According to r²SCAN, monoclinic Mg5Zn2O7 (C2/m) (+3% uniaxial deformation along [010]) has a calculated smallest direct gap of 4.354 eV.
At the DFT-LDA level, anhydrite (CaSO4) (Cmcm) (-4.5% biaxial strain in the (010) plane) shows a calculated smallest direct gap of 6.820 eV.
At the GW (G0W0 from PBE) level, hexagonal ZnTe (P6_3mc) (pressure: 6 GPa) shows a calculated smallest direct gap of 2.561 eV. Experiment gives ZnTe (P63mc) a band gap of 2.3 eV (nanostructure, micro-photoluminescence of single nanowires at room temperature).
According to GW (G0W0 from PBE), tetragonal YNbO4 (P-4m2) (pressure: 8 GPa) has a calculated smallest direct gap of 3.180 eV. In the lab, YNbO4 (monoclinic fergusonite, C2/c) at ambient pressure shows a band gap of 4.55 eV (powder, UV-vis diffuse reflectance).
At the PBE0@PBE level, tetragonal AgAuF4 (I4/mcm) (+1% (001) biaxial strain) shows a calculated smallest direct gap of 3.909 eV.
At the HSE06@PBE level, Ge3Si3N8 (R3) (-0.75% uniaxial strain along [0001]) shows a calculated smallest direct gap of 4.718 eV.
At the GLLB-SC level, monoclinic ordered AlP0.75As0.25 (Cm) shows a calculated smallest direct gap of 2.816 eV.
According to HSE06@PBE, monoclinic Na2H2OS (Pm) has a calculated smallest direct gap of 4.203 eV.
At the HSE06@PBE level, monoclinic Cs2PNO6 (Pm) shows a calculated smallest direct gap of 5.100 eV.
At the GGA-PBE level, alpha-CdSO4 (Pmn2_1) (ε = -4.5% along [001], all other strain components zero) shows a calculated smallest direct gap of 3.429 eV.
According to GGA-PBEsol, Sc5In2N7 (I4/mmm) (-1.5% biaxial strain in the (001) plane) (remark: doubtful: the gap is so narrow that the bands may be crossed or inverted) has a calculated smallest direct gap of 0.090 eV.
At the GFN1-xTB (tight binding) level, monoclinic ordered Ge0.125Si0.875 (Cm) (pressure: 1.5 GPa) shows a calculated smallest direct gap of 0.703 eV.
At the GGA-PBE level, tetragonal ordered ZnS0.5Se0.5 (P-4m2) shows a calculated smallest direct gap of 1.475 eV.
At the GGA-PBEsol level, rhombohedral Mn2HfTiO6 (R3) (-0.5% (0001) biaxial strain) shows a calculated smallest direct gap of 0.890 eV.
According to B3PW91, wurtzite InAs (P6_3mc) (-3% (0001) biaxial strain) has a calculated smallest direct gap of 0.543 eV. When InAs (wurtzite, P63mc) is measured, the band gap is 0.44 eV (nanostructure, 300 K, polarized photocurrent spectroscopy).
According to GGA-PBEsol, MgZn2O3 (Cm) (+2.4% biaxial strain in the (100) plane) has a calculated smallest direct gap of 1.252 eV. As measured, MgZn2O3 (alloy, P63mc) has a band gap of 3.99 eV (film, optical transmission).
According to r²SCAN, ReO3-type AlF3 (starting from the Pm-3m structure) has a calculated smallest direct gap of 9.375 eV. Experimentally, AlF3 (R-3c) has a band gap of 11.0 eV (approximate value).
At the HSE level, alpha-BiFeO3 (-2.25% (0001) biaxial strain) shows a calculated smallest direct gap of 3.430 eV and a largest atomic spin magnetic moment of 4.117 μB. Experimentally, unstrained BiFeO3 (R3c) has an ordered moment of 3.8 μB (for Fe, approximate).
At the GGA-PBE level, tetragonal ordered Sn0.25Si0.75 (P-4m2) (same cell size and shape as GeSi3) (remark: doubtful: the gap is so narrow that the bands may be crossed or inverted) shows a calculated smallest direct gap of 0.330 eV.
At the r²SCAN0 level, hexagonal YAlN2 (P-6m2) shows a calculated smallest direct gap of 2.354 eV.
According to GW (G0W0 from PBE), zinc-blende ZnS (-1.5% (001) biaxial strain) has a calculated smallest direct gap of 3.172 eV. Experimentally, unstrained ZnS (sphalerite, F-43m) has a band gap of 3.54 eV (298 K).
At the vdW-DF-C09 level, monoclinic AlB7N8 (Cm) (pressure: 1 GPa) shows a calculated smallest direct gap of 2.023 eV.
According to r²SCANh, tetragonal ordered Cd0.5Hg0.5Te (P-4m2) has a calculated smallest direct gap of 0.632 eV.
According to HSE, tetragonal ordered Zr0.5Ti0.5S2 (P-4m2) has a calculated smallest direct gap of 1.124 eV.